Hf1 N3 Nb1 Ti1 in I4mm was studied in vdW-DF-cx (remark: doubtful: it includes the strain energy of another functional's geometry), where its formation energy from the elements equals -1.95 eV atom⁻¹.
Within DFT-r2SCAN, Au3 Pb1 in Pm-3m is found to have a density of electronic states g(E) within roughly 0.2 eV on either side of the Fermi level of 0.309 states/eV per atom and an average Fermi velocity of 9.294 10⁵ m/s.
Within DFT-PBEsol, ordered Mg0.75Zn0.25Se in Cm is found to have a calculated energy band gap of 2.01 eV.
Within DFT-PBEsol, cubic SrF2 in Fm-3m is found to have a volume per atom of 15.9 Å³/atom. In the lab, it shows a volume of 16.26 Å³/atom (diffraction).